Crystal; Symmetry; Case; Theory; Remark; Atomic volume [Å^3/atom]; observed
RbKHgSb; F-43m, cubic; -; MS-B86bl; -; 36.1; -
Li₂HgGeTe₂S₂; C2, monoclinic; -; DFT (PBEsol); -; 25.5; -
Pt₂NiAl₃; P-4m2, tetragonal; -; r2SCAN meta-GGA; -; 16.4; -
CoW; Pm-3m; -; r2SCAN meta-GGA; "not the ground state; doubtful"; 13.5; -
Sn₄Ge₂Se₃Te₃; P2/m, monoclinic; P = 2 GPa; r2SCAN meta-GGA; -; 26.8; -
chalcopyrite copper thiogallate; -; -; CHGNet 0.3.0 (machine-learned potential); -; 19.1; volume 18.72 Å³/atom (diffraction)
V₃MoGe₈; Immm, orthorhombic; -; r2SCAN meta-GGA; -; 14.6; -
In₅AlP₃Sb₃; P3m1, trigonal; -; DFT (PBEsol); -; 28.9; -
stannite Cu2CdSnSe4; I-42m; -; PET-MAD-S 1.6+D3(BJ) (machine-learned potential); -; 24.1; volume 24.26 Å³/atom (diffraction)
InGa₅P₂Sb₄; P3m1, trigonal; -; DFT (PBEsol); -; 26.5; -
Cu₄Ca₂SiGeS₈; Amm2, orthorhombic; -; DFT (PBEsol); -; 19.6; -
YbMn₂Sn₂; I4/mmm, tetragonal; -; r2SCAN meta-GGA; "not the ground state; doubtful"; 23.4; -
Ni₃Fe₃Cu₂; Cmmm, orthorhombic; -; r2SCAN meta-GGA; -; 11.3; -
MgZn₂SSe₂; P3m1, trigonal; -; BEEF-vdW; -; 19.4; -
ZrAu4; I4/m; -; HSE06 hybrid DFT; -; 18.0; -
HfSi₄C₄Sn; Cm, monoclinic; (001) in-plane biaxial strain of +3%; r2SCAN meta-GGA; -; 14.4; -
As₂S₂Se; Pnnm, orthorhombic; -; r2SCAN meta-GGA; -; 23.3; -
Sc4As3P; Pm-3m; -; TM; -; 19.7; -
AlB₂N₂P; P3m1, trigonal; -; PET-MAD-S 1.6 (machine-learned potential); -; 9.4; -
LiNaAl₂Se₄; Fmm2, orthorhombic; -; PET-OMAD-S (machine-learned potential); -; 24.6; -
MnFe3In4; P4/mmm; -; DFT (PBEsol); -; 15.8; -
GaInPAs; Pmm2, orthorhombic; P = 1 GPa; PET-OMat-S (machine-learned potential); -; 24.7; -
Sc₃SiN₂; P6₃/mmc, hexagonal; P = 6 GPa; PET-MAD-S 1.6 (machine-learned potential); -; 13.2; -
Ba₃PbO₄; Amm2, orthorhombic; -; SCAN; -; 20.5; -